First-principles data

Calculations on pyrite-type palladium diarsenide with PBEsol yield a volume per atom of 17.9 Å3/atom. In the lab, PdAs2 (Pa-3) shows a volume of 17.87 Å³/atom (diffraction).

Calculations on rhombohedral Sn3ZrS8 (space group R-3m) (in the ZrSn3Se8 lattice) with LDA yield a theoretical minimum direct band gap of 0.447 eV.